First-principles data

We ran PET-MAD-S 1.6 (machine-learned potential) on rock-salt ScN in Fm-3m (+4.5% uniaxial strain along [111]) and found that its mean atomic volume is 11.6 Å3/atom. Experiment gives unstrained ScN (Fm-3m) a volume of 11.39 Å³/atom (diffraction).